Computed values

formula & space group & case & method & remark & result & experimental value \\
\hline
Hf$_2$AgIn & P4/mmm & - & hybrid DFT (HSE06) & - & elastic modulus C$_{13}$ 91.22 GPa; elastic modulus C$_{33}$ 143.7 GPa; elastic modulus C$_{44}$ 67.09 GPa; Poisson's ratio (Hill) 0.325; polycrystalline longitudinal sound velocity 3.769 km/s; v$_t$ (polycrystal) 1.921 km/s & - \\
KNaYScTe$_4$ & P2/m & - & DFT-PBEsol & - & average volume per atom 31.5 Å³/atom & - \\
Ag$_2$O$_3$ & Fdd2 & +1.5% uniaxial strain parallel to [001] & AM05 & - & average volume per atom 12.6 Å³/atom & unstrained Ag2O3 (Fdd2): volume = 12.36 Å³/atom (diffraction) \\
HfAs$_2$O$_6$F$_2$ & P$\bar{3}$m1 & - & HSE06+D3 & - & average volume per atom 15.3 Å³/atom & - \\
CrSiTe$_3$ & R$\bar{3}$ & +2.4% uniaxial strain parallel to [1$\bar{1}$00] & MS1 & - & total magnetic moment per atom 0.60 μ_B/atom & unstrained CrSiTe3 (layered van der Waals honeycomb, R-3): saturation moment per atom = 0.6 μB (single crystal, 2 K, isothermal magnetization) \\
orthorhombic ordered HgS₀.₂₅Se₀.₂₅Te₀.₅ & #38 & - & hybrid DFT (HSE06) & - & average volume per atom 31.4 Å³/atom & - \\
GaNbO$_4$ & C2/m & biaxially strained by -1.5% in the (001) plane & DFT-PBEsol & - & low-frequency dielectric constant 14.6 & - \\
Ga$_4$AlP$_3$NSb & Cm & - & r²SCAN+SOC & doubtful: it includes the strain energy of another functional's geometry & ΔE$_f$ -0.38 eV/atom & - \\
Mg2Sc2Ni & I4/mmm & +2% biaxial strain in the (001) plane & DFT-PBEsol & - & computed E$_g$ 0.00 eV & - \\
Mn$_2$GaSi & Cmmm & - & r²SCAN-L & - & total magnetic moment per atom 1.05 μ_B/atom & - \\
Pd$_2$PtSn & P4/mmm & - & DFT-PBEsol & without LO-TO splitting & top zone-centre optical mode 201 cm-1 & - \\
LiSrZnF$_6$ & P312 & biaxially strained by -0.75% in the (0001) plane & DFT (r2SCAN) & - & average volume per atom 13.2 Å³/atom & - \\
NaPtPS2O2 & Ima2 & - & DFT (r2SCAN) & - & ΔE$_f$ -1.18 eV/atom & - \\
AuCrO$_2$ & P6$_3$/mmc & - & LAK & not the ground state & average volume per atom 12.7 Å³/atom & - \\
AgSc$_2$Au & Fm$\bar{3}$m & - & WC & - & D(E) averaged from about 0.2 eV below to about 0.2 eV above E$_F$ 0.809 states/eV per atom; average band velocity magnitude at E$_F$ 4.041 10⁵ m/s & - \\
L10 VPt & - & biaxially strained by -1% in the (001) plane & hybrid DFT (HSE06) & - & computed E$_g$ 0.00 eV & - \\